Q: What does HSE give for the (11-20) surface of Y4PtZn2Al (R-3m) (12.4 Å film)?
A: The calculated Eg is 0.00 eV.

Q: What does vdW-DF2 give for the (100) surface of SrNi2Si2N (I4/mmm) (7.6 Å film)?
A: The calculated Eg is 0.00 eV.

Task: estimate the r²SCAN result for CaRuB (P4/nmm).
Answer: D(E) averaged from about 0.2 eV below to about 0.2 eV above EF 0.520 states/eV per atom

Task: estimate the r²SCAN result for the (0001) surface plane of hexagonal NbSi2 (6.6 Å film).
Answer: D(E) averaged from about 0.2 eV below to about 0.2 eV above EF 0.821 states/eV per atom

Q: What does GGA-PBEsol give for a Co dopant on a Mn site (Co_Mn) (next to 6 Al and 6 Mn) in γ2-Mn5Al8 (1 in 10)?
A: The D(E) averaged from about 0.4 eV below to about 0.4 eV above EF is 0.652 states/eV per atom, the spin polarization near the Fermi level is -8.57 %, the net spin magnetic moment per cell is 2.311 μB and the maximum local spin moment is 1.088 μB.

Task: estimate the HSE result for a (100) film of Ta7Mo (about 9 Å thick ({110} on the underlying cubic axes), with W for the outermost Mo).
Answer: vacuum work function 4.95 eV

Task: estimate the rVV10 result for ordered W0.5Mo0.5Te2 (Cmm2).
Answer: hole conductivity effective mass (directional harmonic mean) 1.568 m_0

In the lab, CdS (F-43m) shows a volume of 24.81 Å³/atom (diffraction).
Q: What does PET-OMAD-S+D3(BJ) (machine-learned potential) give for CdS (R3m)?
A: The average volume per atom is 24.0 Å³ per atom.

Task: estimate the HSE result for a Cl dopant on an O site (Cl_O) in ScInO3 (R-3) (16.7% Cl).
Answer: calculated occupied-unoccupied gap 0.000 eV

Task: estimate the GGA-PBEsol result for ZrWMoN2 (Cc).
Answer: Debye temperature derived from elastic moduli 504.9 K

Task: estimate the PET-OMAD-S (machine-learned potential) result for WAs (Cmcm).
Answer: average volume per atom 15.7 Å³ per atom

Task: estimate the r2SCAN+D3(BJ) result for InGaSe3 (Cmc2_1).
Answer: hole conductivity effective mass (directional harmonic mean) 0.632 m_0

Task: estimate the r²SCAN result for a (10-10) thin film of CaAg2In (about 8 Å thick (on the ordered crystal's own axes), with Cd for the outermost Ag).
Answer: calculated Eg 0.00 eV

Q: What does HSE give for a neutral Pt antisite on the Ag site (Pt_Ag) in PtAgCuAl3 (Pmm2) (24-atom cell, from the pure elements) (remark: doubtful: it includes the strain energy of another functional's geometry)?
A: The formation enthalpy is -1.15 eV.

Task: estimate the HSE result for the (001) surface plane of NbNi2 (I4/mmm) (7.8 Å film).
Answer: vacuum work function 5.31 eV

Task: estimate the HSE result for a Sn dopant on a Ga site (Sn_Ga) in GaAl5Sb6 (R3) (1 in 4).
Answer: calculated largest energy gap near the Fermi level 1.071 eV and calculated occupied-unoccupied gap 0.000 eV